Computed values

r2SCAN run on B-type scandium oxide finished: enthalpy of formation = -3.80 eV per atom [expt.: Sc2O3 (Ia-3): formation enthalpy = -455.4 kcal/mol (298 K)]
a study of an altermagnet's splitting in HSE06 (with r²SCAN+U's k-mesh correction) run on orthorhombic copper pyrovanadate (space group Fdd2) (remark: from a coarse k-mesh) finished: mean AM spin splitting at the HSE06 level = 0.016 eV
r2SCAN run on tetragonal KBaAg₂O₄ (space group P4/mmm) finished: ρ = 5.90 g/cm³, decomposition energy ΔEd (compound minus competing phases) = 77 meV/atom, E_coh = 3.62 eV per atom, DOS at the Fermi level = 0.29 per eV per atom
r2SCAN run on rhombohedral KCr₂O₃ (space group R3̄m) finished: enthalpy of formation = -2.07 eV per atom
r²SCAN+rVV10 run on tetragonal KHfO₂F (space group P4/mmm) finished: ρ = 6.33 g/cm³, E_coh = 6.22 eV per atom
r²SCAN+rVV10 run on trigonal K₄MnSCl₄ (space group P3m1) finished: theoretical band gap = 2.59 eV
r²SCAN+U run on orthorhombic magnesium ferrite (space group Cmcm) finished: ρ = 4.86 g/cm³, decomposition energy ΔEd (compound minus competing phases) = 97 meV/atom [expt.: MgFe2O4 (cubic, Fd-3m): density = 4.5 g/cm³]
PBE run on monoclinic silica (space group C2) finished: net magnetic moment μ = 0.00 μ_B/atom
HSE06 run on CuHg2AsSe4 (space group Cm) finished: theoretical minimum vertical gap between the valence and conduction bands = 1.69 eV, theoretical Eg^SOC = 1.43 eV
r2SCAN run on orthorhombic Zn₃H₂Cl₄ (space group Fdd2) finished: ρ = 2.64 g/cm³, decomposition energy ΔEd (compound minus competing phases) = 54 meV/atom, E_coh = 2.45 eV per atom
r2SCAN run on orthorhombic Fe₅Si₃ (space group Cmcm) finished: enthalpy of formation = -0.24 eV per atom [expt.: Fe5Si3 (P63/mcm): formation enthalpy = -245 kJ/mol (298 K)]
r2SCAN run on rhombohedral Li₄PbSb₂ (space group R3̄m) finished: ρ = 5.00 g/cm³, decomposition energy ΔEd (compound minus competing phases) = 26 meV/atom, E_coh = 2.59 eV per atom
r²SCAN+D4 run on triclinic NbSiS₂Br₆ (space group P1̄) finished: ρ = 3.55 g/cm³, decomposition energy ΔEd (compound minus competing phases) = 7 meV/atom
r²SCAN+rVV10 run on monoclinic RbCu₂AuTe₂ (space group C2/m) finished: net magnetic moment μ = 0.00 μ_B/atom
r2SCAN run on marcasite-type nickel diselenide (space group Pnnm) finished: enthalpy of formation = -0.32 eV per atom [expt.: NiSe2 (Pa-3): formation enthalpy = -108.9 kJ/mol (298 K, quoted from Gmelin's Handbook of Inorganic Chemistry)]
PBE run on LaGe2 (space group P6/mmm) finished: ρ = 6.43 g/cm³, decomposition energy ΔEd (compound minus competing phases) = 39 meV/atom, E_coh = 4.55 eV per atom, DOS at the Fermi level = 0.70 per eV per atom [expt.: LaGe2 (α-ThSi2 type, I41/amd): density = 7.059 g/cm³ (pycnometric)]